Calculated properties

Formula & Symmetry & Method & Remark & Highest-frequency Γ mode without LO–TO splitting [cm^-1] & measured \\
\hline
TlRbSb$_2$Te$_4$ & C2, No. 5 & r2SCAN+rVV10 & without LO-TO splitting & 165 & - \\
NaAlO2 & Pna21 & r2SCAN meta-GGA & without LO-TO splitting & 876 & - \\
Zn2PoO3Br2 & Pccn & r2SCAN+rVV10 & without LO-TO splitting & 720 & - \\
ordered K$_{0.5}$Na$_{0.5}$N$_3$ & Cmme, No. 67 & r2SCAN meta-GGA & without LO-TO splitting & 2180 & - \\
Tl$_3$NaCl$_4$ & Pm$\bar{3}$m, No. 221 & r2SCAN meta-GGA & without LO-TO splitting & 97 & - \\
ReIrAs$_2$Te$_2$ & P2$_1$, No. 4 & r2SCAN+rVV10 & without LO-TO splitting & 258 & - \\
Pa$_4$N$_6$S & R$\bar{3}$m, No. 166 & r2SCAN meta-GGA & without LO-TO splitting & 737 & - \\
ZrH$_2$P$_2$O$_6$ & P$\bar{3}$m1, No. 164 & r2SCAN meta-GGA & without LO-TO splitting & 2527 & - \\
RhScPr$_2$O$_6$ & P2$_1$/c, No. 14 & r2SCAN meta-GGA & without LO-TO splitting & 682 & - \\
LiNaSb$_2$Te$_4$ & R$\bar{3}$m, No. 166 & r2SCAN meta-GGA & without LO-TO splitting & 237 & - \\
CsNbWO6 & Ima2 & r2SCAN meta-GGA & without LO-TO splitting & 965 & - \\
ScCa$_2$LiSe$_4$ & Cmmm, No. 65 & r2SCAN+rVV10 & without LO-TO splitting & 287 & - \\
natisite-type TiNa$_2$GeO$_5$ & - & r2SCAN meta-GGA & without LO-TO splitting & 868 & - \\
NaCaTi$_2$SiO$_{10}$P & C2, No. 5 & r2SCAN meta-GGA & without LO-TO splitting & 1053 & - \\
CuLuTeSe & P3m1, No. 156 & r2SCAN meta-GGA & without LO-TO splitting & 198 & - \\
Ga$_2$S$_3$ & C2/c, No. 15 & r2SCAN+rVV10 & without LO-TO splitting & 419 & Ga2S3 (Cc): highest zone-centre phonon 407 cm⁻¹ (powder, Raman scattering) \\
OsCaBaH$_6$ & F$\bar{4}$3m, No. 216 & r2SCAN meta-GGA & without LO-TO splitting & 1897 & - \\
YAg$_3$Cl$_6$ & R$\bar{3}$, No. 148 & r2SCAN meta-GGA & without LO-TO splitting & 264 & - \\
MoTe$_2$O$_7$ & P2$_1$/c, No. 14 & r2SCAN meta-GGA & without LO-TO splitting & 943 & - \\
SiP$_2$O$_7$ & P2$_1$/c, No. 14 & r2SCAN meta-GGA & without LO-TO splitting & 1294 & SiP2O7 (cubic, Pa-3): highest zone-centre phonon 1234 cm⁻¹ (polycrystal, Ag mode, Raman spectroscopy) \\
CaLiF$_3$ & Pm$\bar{3}$m, No. 221 & DFT (PBEsol) & without LO-TO splitting & 580 & - \\
CuBC$_4$N$_4$ & P$\bar{4}$3m, No. 215 & r2SCAN meta-GGA & without LO-TO splitting & 2315 & - \\
Th$_2$CN$_4$ & Immm, No. 71 & r2SCAN meta-GGA & without LO-TO splitting & 2070 & - \\
Tl$_2$Te$_3$ & C2/c, No. 15 & r2SCAN+rVV10 & without LO-TO splitting & 147 & - \\
NbBaO$_2$N & Pmc2$_1$, No. 26 & r2SCAN+rVV10 & without LO-TO splitting & 937 & - \\
Na3TaTe4 & I-43m & r2SCAN+rVV10 & without LO-TO splitting & 209 & - \\
CaCdSe$_4$C$_4$N$_4$ & C2, No. 5 & r2SCAN meta-GGA & without LO-TO splitting & 2176 & - \\
ZrVO3(PO4) & P-3 & DFT (PBEsol) & without LO-TO splitting & 1129 & - \\
Tl$_3$AsO$_4$ & P6$_3$, No. 173 & r2SCAN+rVV10 & without LO-TO splitting & 801 & - \\
HgNa$_2$O$_2$ & I4/mmm, No. 139 & HSE06 hybrid DFT & without LO-TO splitting & 649 & - \\
α-PbO2-type SnO$_2$ & - & r2SCAN+rVV10 & without LO-TO splitting & 752 & SnO2 (rutile, P42/mnm): highest zone-centre phonon 782 cm⁻¹ (single crystal, B2g, Raman active) \\
SrRe2O8 & P4/nbm & r2SCAN meta-GGA & without LO-TO splitting & 1030 & - \\